Calculated properties

## AuRaSeF (space group P4/nmm, No. 129), cell parameters taken from RaAuSF
HSE06 results
computed lowest direct bandgap: 1.195 eV

## GaBiSO$_{6}$ (space group P312, No. 149)
r²SCAN+D3(BJ) results
computed lowest direct bandgap: 2.914 eV

## LiI (space group P-3m1, No. 164)
HSE06+D3 results
computed lowest direct bandgap: 5.219 eV
experiment: LiI (Fm-3m): band gap 6.4 eV

## GaYSe$_{3}$ (space group R3m, No. 160), cell parameters taken from YInSe$_{3}$
HSE06+D3(BJ) results
computed lowest direct bandgap: 0.822 eV